Calculated properties

rock-salt zirconium nitride (space group Fm3̄m, cubic) (spin-restricted) was studied in r2SCAN+rVV10, where its volume equals 12.0 Å³/atom. In experiments on ZrN (Fm-3m), the volume is 11.99 Å³/atom (diffraction).